First-principles data

SevenNet-l3i5 (machine-learned potential) predicts that YBiAl2O6 [I-42m] (remark: without LO-TO splitting) has a maximum zone-center phonon frequency (no LO-TO splitting) of 732 cm-1.
PET-OMat-S (machine-learned potential) gives Cu6STeCl2 [No. 5] (remark: without LO-TO splitting) a maximum zone-center phonon frequency (no LO-TO splitting) of 319 cm-1.
PET-MAD-S 1.6 (machine-learned potential) predicts that BiSb3Se2Te4 [No. 44] (remark: without LO-TO splitting) has a maximum zone-center phonon frequency (no LO-TO splitting) of 153 cm-1.
SevenNet-l3i5 (machine-learned potential) gives HfMoCSi [No. 160] (remark: without LO-TO splitting) a maximum zone-center phonon frequency (no LO-TO splitting) of 583 cm-1.
GFN1-xTB (tight binding) predicts that ordered In0.5Ga0.5N [No. 115] (under +3.6% shear between [110] and [001]) (remark: without LO-TO splitting) has a maximum zone-center phonon frequency (no LO-TO splitting) of 439 cm-1.
GFN1-xTB (tight binding) gives Al7PAs6 [No. 146] (remark: without LO-TO splitting) a maximum zone-center phonon frequency (no LO-TO splitting) of 405 cm-1.
DFT (PBE) predicts that SrBa2F6 [No. 164] (remark: without LO-TO splitting) has a maximum zone-center phonon frequency (no LO-TO splitting) of 318 cm-1.
SevenNet-l3i5 (machine-learned potential) gives Sn2N2S [No. 71] (remark: without LO-TO splitting) a maximum zone-center phonon frequency (no LO-TO splitting) of 642 cm-1.
DFT-LDA predicts that Ca3CSe [No. 221] (cell parameters taken from Ca3CTe) (remark: without LO-TO splitting) has a maximum zone-center phonon frequency (no LO-TO splitting) of 369 cm-1.
PET-MAD-S 1.6 (machine-learned potential) gives ordered Ta0.25Nb0.75N [No. 25] (remark: without LO-TO splitting) a maximum zone-center phonon frequency (no LO-TO splitting) of 667 cm-1.
rVV10 predicts that Mo3CrS4Se4 [No. 156] (remark: without LO-TO splitting) has a maximum zone-center phonon frequency (no LO-TO splitting) of 435 cm-1.
PET-OMat-S (machine-learned potential) gives Zn6S3SeTe2 [P3m1] (remark: without LO-TO splitting) a maximum zone-center phonon frequency (no LO-TO splitting) of 312 cm-1.
PET-OMat-S (machine-learned potential) predicts that BeCd2PbSe4 [No. 25] (remark: without LO-TO splitting) has a maximum zone-center phonon frequency (no LO-TO splitting) of 510 cm-1.
DFT (PBE) gives LaLuS3 [No. 11] (remark: without LO-TO splitting) a maximum zone-center phonon frequency (no LO-TO splitting) of 328 cm-1.
DFT-LDA gives NaLiSe [P4/nmm] (remark: without LO-TO splitting) a maximum zone-center phonon frequency (no LO-TO splitting) of 396 cm-1.
DFT (PBEsol) predicts that CaZnO2 [No. 160] (remark: without LO-TO splitting) has a maximum zone-center phonon frequency (no LO-TO splitting) of 536 cm-1.
PET-OMat-S (machine-learned potential) predicts that KCoO2 [I-4] (remark: without LO-TO splitting) has a maximum zone-center phonon frequency (no LO-TO splitting) of 618 cm-1.
DFT-LDA predicts that InBN2 [P3m1] (remark: without LO-TO splitting) has a maximum zone-center phonon frequency (no LO-TO splitting) of 1152 cm-1.
Measurements on NaNO2 (Imm2) find a highest zone-centre phonon of 1320 cm⁻¹ (ferroelectric, 298 K, A1 internal mode nu1, only TO modes listed). PBEsol+D3 predicts that NaNO2 [Imm2] (remark: without LO-TO splitting) has a maximum zone-center phonon frequency (no LO-TO splitting) of 1321 cm-1.
Measurements on AlAs (F-43m) find a highest zone-centre phonon of 363 cm⁻¹ (zinc blende, Raman). DFT (PBE) predicts that aluminum arsenide (remark: without LO-TO splitting) has a maximum zone-center phonon frequency (no LO-TO splitting) of 345 cm-1.
When SnO2 (rutile, P42/mnm) at ambient pressure is measured, the highest zone-centre phonon is 776 cm⁻¹ (single crystal, B2g, Raman). MACE-MPA-0+D3(BJ) (machine-learned potential) predicts that tetragonal rutile tin dioxide (at p = 12 GPa) (remark: without LO-TO splitting) has a maximum zone-center phonon frequency (no LO-TO splitting) of 801 cm-1.
DFT (PBEsol) gives Ag2Sb [No. 166] (remark: without LO-TO splitting) a maximum zone-center phonon frequency (no LO-TO splitting) of 153 cm-1.
MACE-MPA-0 (machine-learned potential) gives RuRhAl2 [No. 123] ([110] axis strained uniaxially by +1%) (remark: without LO-TO splitting) a maximum zone-center phonon frequency (no LO-TO splitting) of 356 cm-1.
MACE-MPA-0 (machine-learned potential) predicts that Mg2ZrSnO6 [P4/mmm] (remark: without LO-TO splitting) has a maximum zone-center phonon frequency (no LO-TO splitting) of 816 cm-1.